Q: What does r²SCAN give for a (110)-oriented orthorhombic V₂₀Si₄C₇As surface (Cmm2)?
A: The specific surface energy is 2.55 J/m2.

Task: estimate the r²SCAN result for a (100)-oriented orthorhombic ZrCoCu surface (Imma).
Answer: specific surface energy 2.10 J/m2

Q: What does r²SCAN+rVV10 give for orthorhombic CO (Pnma)?
A: The calculated bandgap is 5.95 eV.

Q: What does r²SCAN+rVV10 give for triclinic MnAlCl₆ (P1)?
A: The mass density is 2.71 g/cm3, the E_hull (compound itself excluded from the hull) is 10 meV/atom and the cohesive energy per atom is 3.51 eV/atom.

Task: estimate the r²SCAN result for Ba2NiWO6 (Fm-3m).
Answer: E_f -2.62 eV/atom

Q: What does HSE06 give for monoclinic BiInSeS₂ (P2₁/m)?
A: The calculated bandgap is 1.82 eV.

Task: estimate the GW (G0W0 from r²SCAN) result for GaAl7O12 (R-3) (start: r²SCAN).
Answer: calculated bandgap 8.89 eV

Q: What does BEEF-vdW give for NiIr2 (Immm)?
A: The mass density is 18.16 g/cm3, the E_hull (compound itself excluded from the hull) is 6 meV/atom and the density of states at the Fermi level is 1.16 per eV per atom.

Task: estimate the r²SCAN+rVV10 result for orthorhombic Cs₂LiVO₄ (Cmc2₁).
Answer: mass density 4.36 g/cm3, E_hull (compound itself excluded from the hull) -27 meV/atom and cohesive energy per atom 4.92 eV/atom

Task: estimate the r²SCAN result for four-layer Aurivillius SrBi₄Ti₄O₁₅ (Cmc2₁).
Answer: shear elastic modulus 56 GPa and Young's modulus E 138 GPa

Task: estimate the r²SCAN+U+rVV10 result for perovskite TlCrO₃.
Answer: mass density 9.20 g/cm3 and E_hull (compound itself excluded from the hull) 7 meV/atom

Task: estimate the r²SCAN+rVV10 result for orthorhombic BaCaSn (Pnma).
Answer: shear elastic modulus 20 GPa and Young's modulus E 50 GPa

Q: What does RPBE give for a (301)-oriented tetragonal Co₄Au₅ surface (I4/mmm)?
A: The RPBE-calculated hydrogen adsorption energy ΔE_H* is -0.13 eV, the adsorption energy of OH calculated with the RPBE functional is 0.46 eV and the ΔE_H* − ΔE_OH* from RPBE is -0.58 eV.

Q: What does RPBE give for the (100) surface of LiCo2S4 (Fd-3m)?
A: The RPBE-calculated hydrogen adsorption energy ΔE_H* is -0.47 eV.

Q: What does band alignment in G0W0 (on r²SCAN's bands) give for a (001)-oriented tetragonal Ca₃Ti₂O₇ surface (I4/mmm) (atoms: as cut) (remark: from the mean of two faces 2.6 eV apart)?
A: The ionization energy (G0W0) is 5.60 eV and the G0W0 electron affinity is 1.69 eV.

Q: What does r²SCAN give for tetragonal HfZr₄N₅ (I4/m)?
A: The E_f is -1.93 eV/atom.

Task: estimate the r²SCAN+rVV10 result for a (100)-oriented monoclinic Zn₂Sn₂SbAs₃ surface (C2).
Answer: specific surface energy 0.78 J/m2

Task: estimate the r²SCAN result for rhombohedral Bi₄Te₅S (R3̄m).
Answer: ionisation energy of a hydrogen-like donor 1.3 meV, effective Bohr radius of a hydrogenic donor 107.6 angstrom and effective static dielectric constant seen by a point charge 55.7

Q: What does RPBE give for a (1̄13)-oriented triclinic Pd₁₃Sn₂ surface (P1̄)?
A: The workfunction is 4.82 eV.

Q: What does vdW-DF-cx give for FeGa2S4 (P-3m1)?
A: The calculated minimum direct band gap is 0.98 eV.

Task: estimate the HSE06 result for beta-Li3PO4 (Pmn21).
Answer: calculated minimum direct band gap 8.12 eV
In experiments on Li3PO4 (γ, Pnma), the band gap is 8.0 eV (single crystal).

Q: What does r²SCAN+rVV10 give for tetragonal YZr₂Ga (P4/mmm)?
A: The E_f is -0.23 eV/atom.

Q: What does r²SCAN+rVV10 give for AcOCl (P4/nmm)?
A: The net magnetic moment μ is 0.00 μB per atom.

Task: estimate the r²SCAN result for orthorhombic CuGeAsTe (Pmn2₁).
Answer: E_f -0.09 eV/atom

Task: estimate the r²SCAN result for a (001)-oriented tetragonal Mg₃Ag₂ surface (I4/mmm).
Answer: hydrogen adsorption energy calculated with the r²SCAN functional -0.106 eV, CO adsorption energy (r2SCAN) -0.70 eV and ΔE(H*) − ΔE(CO*) computed with r2SCAN 0.60 eV

Q: What does r²SCAN give for monoclinic Cd₂SeO₅ (C2/c)?
A: The mass density is 6.80 g/cm3, the E_hull (compound itself excluded from the hull) is 106 meV/atom and the cohesive energy per atom is 3.29 eV/atom.

Q: What does r²SCAN+rVV10 give for a (116)-oriented tetragonal Hg₄CdSe₅ surface (I4̄m2)?
A: The specific surface energy is 0.36 J/m2.

Q: What does r²SCAN give for AgCuS (Cmcm)?
A: The shear elastic modulus is 16 GPa and the Young's modulus E is 45 GPa.

Task: estimate the r²SCAN result for tetragonal Ni₄Si (I4/m).
Answer: root mean square Fermi velocity 3.06 10⁵ m/s, ω_p,a 4.65 eV, ħω_p,b 4.65 eV and plasma frequency ω_p along c 4.14 eV

Q: What does r²SCAN+U give for the (011̄2) surface of hematite (Fe₂O₃) (remark: with the H2O split)?
A: The cation-site H₂O adsorption energy is -1.10 eV and the cation-site adsorption energy of CO relative to that of H₂O is 0.69 eV.

Q: What does r²SCANh give for monoclinic LiCu₇Ga₈O₁₆ (C2/m)?
A: The calculated band gap including spin-orbit coupling is 2.29 eV, the mass density is 6.07 g/cm3 and the E_hull (compound itself excluded from the hull) is 27 meV/atom.

Task: estimate the r²SCAN result for BaY2PdO5 (P4/mbm).
Answer: average volume per atom 13.9 Å³ per atom
In experiments on it, the volume is 13.78 Å³/atom (diffraction).